| formula | space group | system | experiment | functional | remark | result |
|---|---|---|---|---|---|---|
| hexagonal Ni2In | - | (10-10) surface plane, spin-unpolarized | - | r²SCAN | perhaps lowered by a distortion | surface formation energy 1.36 J m⁻² |
| tetragonal BaAu2O4 | I4_1/a | - | - | the study of doping limits (r2SCAN, against HSE06's band edges) | - | n-type doping limit below the conduction band minimum -0.35 eV |
| orthorhombic In3AsSe3 | Pmm2 | (111) surface plane | - | r2SCAN+rVV10 | - | surface formation energy 0.53 J m⁻² |
| HgTiO3 | R-3 | - | - | r2SCAN+U+rVV10 | - | shear modulus 22 GPa; tensile modulus 63 GPa |
| Mo5PtGe2 | I4/mcm | - | - | r²SCAN | - | formation energy -0.11 eV per atom |
| orthorhombic Ag14AlSn | Amm2 | - | - | r²SCAN | - | calculated band-gap energy 0.00 eV |
| Ge3I4Br2 | P-3m1 | - | - | r2SCAN+rVV10 | - | volume per atom 33.5 Å³/atom |
| rhombohedral Tl3MgCdTa3O14 | R-3m | - | - | r2SCAN+rVV10 | - | shear modulus 67 GPa; tensile modulus 175 GPa |
| Re16Al16Si15As | P4mm | - | - | r²SCAN | - | formation energy -0.47 eV per atom |
| In4GaTe5 | Cmcm | - | - | r2SCAN+rVV10 | - | shear modulus 13 GPa; tensile modulus 33 GPa |
| hexagonal titanium diboride | P6/mmm | - | volume 8.59 Å³/atom (diffraction), formation enthalpy -324.1 kJ/mol (hexagonal) | a learned potential, on a structure that the potential relaxed and DFT didn't | - | V_MLIP (MLIP-relaxed geometry, not DFT-relaxed) 8.45 Å³/atom; MLIP formation energy (MLIP-relaxed structure, no DFT relaxation) -1.050 eV per atom; MLIP energy above competing phases (MLIP-relaxed structure, no DFT relaxation) -249 meV per atom |
| hexagonal SrZn5 | P6/mmm | (21-31) surface plane | - | r²SCAN | - | surface formation energy 0.95 J m⁻² |
| orthorhombic TaNb3Pt4In3Ga | I222 | (101) surface plane | - | r2SCAN+rVV10 | - | surface formation energy 2.28 J m⁻² |
| tetragonal NaBa4Lu2ScH6O6 | P4nc | - | - | an estimate of Ce³⁺'s light (r2SCAN+U ΔSCF and a learned potential's force constants, scaled to measurement) | - | estimated Ce³⁺ 5d→4f emission energy 0.90 eV |
| rhombohedral VReO6 | R3 | - | - | r2SCAN+U | - | magnetic moment 0.00 μB per atom |
| BN | P63/mmc | - | - | a calculation of effective masses (r2SCAN on HSE06's structure, without spin-orbit coupling) | - | energy separation between the highest and second-highest valence bands at the VBM k-point 0.04 eV |
| TaPt9Sn2 | P63/mmc | - | - | r²SCAN | - | shear modulus 62 GPa; tensile modulus 171 GPa |
| orthorhombic W16C16H | Fmm2 | spin-unpolarized | - | r²SCAN | - | formation energy -0.15 eV per atom |
| orthorhombic Mg3Si4O11 | Pmma | - | - | r²SCAN | - | calculated direct gap Eg^dir 4.76 eV |
| rhombohedral CdInPTe | R3m | - | - | r2SCAN+rVV10 | - | magnetic moment 0.00 μB per atom |
| rhombohedral Rb5AgP2 | R-3m | - | - | r²SCAN | - | formation energy -0.34 eV per atom |
| tetragonal MgGa3 | I-42d | - | - | r2SCAN+rVV10 | - | magnetic moment 0.00 μB per atom |
| cubic Li10RhIrPd8In12 | F-43m | (331) surface plane | - | r2SCAN+rVV10 | - | surface formation energy 1.10 J m⁻² |
| rhombohedral ordered Sn0.5Ge8.5As | R3m | - | - | r2SCAN+rVV10 | - | K0 57 GPa |
| rhombohedral Ba2As | R-3m | - | - | r2SCAN+rVV10 | the magnetic order is undecided | maximum local magnetic moment 0.05 Bohr magnetons; net magnetization 0.07 T; magnitude of the spin polarization at the Fermi level 45 % |
| orthorhombic TiV2B4 | Immm | - | - | PBEsol | - | formation energy -0.98 eV per atom |
| LiHg10Zn6RuO18 | P1 | - | - | r²SCAN | - | magnetic moment 0.00 μB per atom |
| monoclinic La2RuVO6 | P2_1/c | (112) surface plane | - | r²SCAN | - | surface formation energy 1.30 J m⁻² |
| orthorhombic CsAgHfSe2S | Pnma | - | - | r2SCAN+rVV10 | - | calculated band-gap energy 1.13 eV |
| trigonal In4ZrSe6 | P-3m1 | - | - | r2SCAN+rVV10 | - | formation energy -0.89 eV per atom |
| monoclinic Cs3Ta6Sn2Sb4 | C2/m | - | - | r2SCAN+rVV10 | - | volumetric mass density 8.30 g cm⁻³; cohesive energy 4.99 eV per atom; D(EF) 0.295 per eV per atom |
| orthorhombic Y2AsN | Pnma | - | - | r²SCAN | - | K0 75 GPa |